Calculated properties

Q: What does PET-OMat-S+D3(BJ) (machine-learned potential) give for Ba2SrSb2 [#164]?
A: The atomic volume is 42 A^3/atom.

Task: estimate the GGA-PBEsol result for Co2RuAl3 [#123].
Answer: lowest q = 0 optical phonon frequency ν_opt (minus sign if imaginary) 145.9 cm-1

Task: estimate the HSE result for Sc2RuCo3 [R-3m] (remark: without LO-TO splitting).
Answer: highest optical phonon frequency at Γ 317 cm-1

Q: What does HISS give for Mg2Y6Ga3Si [#107] (ε_biax = -2.4% in the (001) plane, all other strains zero)?
A: The DOS within ~0.4 eV of EF is 0.431 states/eV per atom, the energy relative to the unstrained structure is 12.58 meV/atom and the mean in-plane stress (negative in compression) is -3.672 GPa.

Q: What does r²SCAN give for Y2ZnSb [#38]?
A: The atomic volume is 25 A^3/atom.

Q: What does HSE12s give for rutile-type ZrO2 [P42/mnm] (+1% biaxial strain in the (001) plane)?
A: The calculated band gap Eg is 5.5 eV.
Experiment gives unstrained ZrO2 (P21/c) a band gap of 5.5 eV.

Task: estimate the GGA-PBEsol result for La3ZnAl3Si2 [#189].
Answer: elastic stiffness constant C33 130.1 GPa, elastic stiffness constant C44 69.98 GPa, polycrystalline Poisson's ratio ν (Hill average) 0.281, polycrystalline longitudinal sound velocity 4.927 km/s, polycrystalline transverse sound velocity 2.718 km/s and Debye characteristic temperature from elastic data 323.2 K

Task: estimate the PET-OMat-S (machine-learned potential) result for MoRu4Co [#146] (+1.6% equibiaxial strain in (0001)).
Answer: lowest q = 0 optical phonon frequency ν_opt (minus sign if imaginary) 140.0 cm-1

Q: What does r²SCAN give for beta1-Cu3Al?
A: The atomic volume is 12 A^3/atom.

Q: What does HSE06+D3 give for Se2S [#5] (+1% equibiaxial strain in (010))?
A: The atomic volume is 29 A^3/atom.

Q: What does mBJ give for Ba3Ga2O6 [#139] (constrained to the Sr3Ga2O6 lattice)?
A: The calculated direct band gap is 3.624 eV.

Task: estimate the r²SCAN0+SOC result for Cd4MgZnSe5Te [#8] (-2% equibiaxial strain in (001)).
Answer: calculated direct band gap 2.427 eV, energy relative to the unstrained structure 5.017 meV/atom and mean in-plane stress (negative in compression) -1.451 GPa

Task: estimate the HSE result for KYIn2I3Cl3 [#1].
Answer: mean nearest-neighbour (NN) separation for iodine 3.056 Å

Q: What does r²SCAN give for rhombohedral LaGaO3 [#167] (at 5 GPa)?
A: The volumetric strain is -2.482 %.

Q: What does r²SCAN give for Al2B [#164]?
A: The DOS within ~0.2 eV of EF is 0.249 states/eV per atom.

Task: estimate the mBEEF result for Y2PtSi [Amm2].
Answer: calculated band gap Eg 0.0 eV

Q: What does LDA give for AlLuO3 [#187]?
A: The average ε∞ is 3.388, the isotropically averaged refractive index n(λ → ∞) is 1.841 and the birefringence n∥ − n⊥ relative to the optic axis is 0.230.
When AlLuO3 (Pnma) is measured, the refractive index is 1.94 (298 K, Ce-activated).

Q: What does r²SCAN+rVV10 give for LaCuAuGe2 [#119]?
A: The atomic volume is 19 A^3/atom.

Q: What does GGA-PBEsol give for Pt5Cd [#65] (remark: without LO-TO splitting)?
A: The highest optical phonon frequency at Γ is 193 cm-1.

Task: estimate the LDA result for TiW2Pt [#40].
Answer: ΔHf -0.3 eV per atom

Task: estimate the r²SCAN result for Ru3GeSi2 [#123].
Answer: atomic volume 13 A^3/atom

Q: What does MS-PBEl give for zinc-blende BeS [#216] (+1.5% equibiaxial strain in (001))?
A: The energy relative to the unstrained structure is 3.410 meV/atom and the mean in-plane stress (negative in compression) is 2.541 GPa.

Q: What does OFR2 give for Y2LaSi6 [#191] (constrained to the Ca2LaSi6 lattice) (remark: doubtful)?
A: The DOS within ~0.2 eV of EF is 0.550 states/eV per atom.

Task: estimate the HSE result for Ta3Mn2Fe [#123] (remark: doubtful: the cell isn't fully relaxed).
Answer: calculated band gap Eg 0.0 eV

Task: estimate the r²SCAN result for BaMgBiF [#129] (ε_biax = +2% in the (001) plane, all other strains zero).
Answer: avg. NN distance rNN 2.846 Å, shortest F–X distance (X in the first shell) 2.714 Å and longest F bond length in the first coordination shell 2.714 Å

Q: What does PET-OMat-S+D3(BJ) (machine-learned potential) give for Au4H4SeS3 [#8]?
A: The ΔHf is -0.1 eV per atom.

Q: What does PET-OMat-S (machine-learned potential) give for Ta2W4Mo [R-3m]?
A: The lowest q = 0 optical phonon frequency ν_opt (minus sign if imaginary) is 128.2 cm-1.

Task: estimate the HSE result for ScZn3GaO6 [#160].
Answer: calculated direct band gap 3.405 eV

Q: What does GGA-PBEsol give for Al3As2Sb [#36] (constrained to the Ga3As2Sb lattice)?
A: The calculated band gap Eg is 1.2 eV.

Q: What does GGA-PBEsol give for wurtzite CdS?
A: The lowest q = 0 optical phonon frequency ν_opt (minus sign if imaginary) is 44.08 cm-1, the mean κ_lat (T = 300 K) is 14.20 W/mK, the lattice contribution to the thermal conductivity normal to the c axis at 300 K is 13.96 W/mK, the lattice thermal conductivity κL along c at 300 K is 14.68 W/mK and the average lattice thermal conductivity of the isotopically pure crystal at 300 K is 14.95 W/mK.
Experimentally, CdS (P63mc) has a thermal conductivity of 0.2 W/(cm K) (300 K), a thermal conductivity of 14 W/(m K) (greenockite, in the basal plane) and a thermal conductivity of 20 W/(m K) (along c, 300 K).

Q: What does HSE give for RuPdNi2Si8 [P4/mmm]?
A: The lowest q = 0 optical phonon frequency ν_opt (minus sign if imaginary) is 121.5 cm-1.

Task: estimate the MS2 result for PbSi6C [P-42m].
Answer: DOS within ~0.2 eV of EF 0.116 states/eV per atom